Simulation summary

1. AlGa2N3 [P-3m1]: LDA formation energy per atom -0.46 eV/atom
2. SnTeSe [P3m1, No. 156]: r2SCAN+D3(BJ) formation energy per atom -0.26 eV/atom
3. YAg [Cmcm]: AM05 (remark: doubtful: it includes the strain energy of another functional's geometry) formation energy per atom -0.29 eV/atom [experimental value: YAg (Pm-3m): formation enthalpy = -53.6 kJ/mol]
4. WTe2F [R-3m]: HSE06 (remark: doubtful: it includes the strain energy of another functional's geometry) formation energy per atom -0.19 eV/atom
5. Ga3AlN2As2 [Pm]: PBEsol formation energy per atom -0.33 eV/atom
6. alpha-V₃S: HSE06 (remark: doubtful: it includes the strain energy of another functional's geometry) formation energy per atom -0.66 eV/atom
7. Pd₆Au₅In [P2/m, No. 10]: r2SCAN formation energy per atom -0.25 eV/atom
8. W₂ReS₃Se₃ [Cm, No. 8]: HSE06+D3(BJ) (remark: doubtful: it includes the strain energy of another functional's geometry) formation energy per atom -0.61 eV/atom
9. In₃PbBi [P2₁/m, No. 11]: HSE06 formation energy per atom 0.01 eV/atom
10. PdAuIn₂ [P3̄m1, No. 164]: MACE-MPA-0 (machine-learned potential) formation energy per atom -0.36 eV/atom
11. B20 CrGe [P213]: r2SCAN (remark: doubtful) formation energy per atom 0.10 eV/atom
12. Pb₄MgS₂Se₃ [R3̄m, No. 166]: optB88-vdW formation energy per atom -0.80 eV/atom
13. Fe₆Cu₃PdNi₂ [P4/mmm, No. 123]: BLYP (remark: doubtful: it includes the strain energy of another functional's geometry) formation energy per atom 0.10 eV/atom
14. Co3Cu8 [C2/m]: r2SCAN (remark: doubtful: it includes the strain energy of another functional's geometry) formation energy per atom 0.11 eV/atom
15. CsRhS₂ [R3̄m, No. 166]: PET-OMat-S (machine-learned potential) formation energy per atom -0.69 eV/atom
16. Sc₄Pd₃Au [Pm, No. 6]: PBEsol formation energy per atom -0.86 eV/atom
17. CaAu₄Bi₄ [I4/m, No. 87]: HSE06 formation energy per atom -0.23 eV/atom
18. CoPt₆Mn₅ [Cmmm, No. 65]: PBEsol formation energy per atom -0.22 eV/atom
19. AgH2PO4 [Fdd2]: PBEsol formation energy per atom -1.43 eV/atom
20. MoPd₃Rh₅ [Imm2, No. 44]: r2SCAN+rVV10 (remark: doubtful: it includes the strain energy of another functional's geometry) formation energy per atom -0.07 eV/atom
21. Ga₅AlP₃As₃ [P3m1, No. 156]: PET-OMAD-S (machine-learned potential) formation energy per atom -0.38 eV/atom
22. NiSiP₂ [Ima2, No. 46]: BEEF-vdW (remark: doubtful: it includes the strain energy of another functional's geometry) formation energy per atom -0.21 eV/atom
23. Ta₃NbRu₃Co [Amm2, No. 38]: MACE-MPA-0 (machine-learned potential) formation energy per atom -0.26 eV/atom
24. UPt2 [Cmcm]: HSE06 (remark: doubtful) formation energy per atom -1.19 eV/atom
25. Cr3Os [Pm-3n]: PBEsol formation energy per atom 0.03 eV/atom
26. BaPdLiGa [R3m, No. 160]: SevenNet-0 (machine-learned potential) formation energy per atom -0.56 eV/atom
27. Na₃TaSe₄ [I4̄2m, No. 121]: SCAN (remark: doubtful: it includes the strain energy of another functional's geometry) formation energy per atom -1.09 eV/atom
28. Cs₂Al₂Se₃S [Pm, No. 6]: PBEsol formation energy per atom -1.20 eV/atom
29. Ta₆S [P1̄, No. 2]: SevenNet-l3i5 (machine-learned potential) formation energy per atom -0.27 eV/atom
30. C6H2F4 [P21/c]: r2SCAN+D3(BJ) formation energy per atom -0.70 eV/atom
31. ZrIr₂Pd [P4/mmm, No. 123]: PBEsol formation energy per atom -0.71 eV/atom
32. CsRbZn₂SbP [P3̄m1, No. 164]: PET-OMat-S (machine-learned potential) formation energy per atom -0.34 eV/atom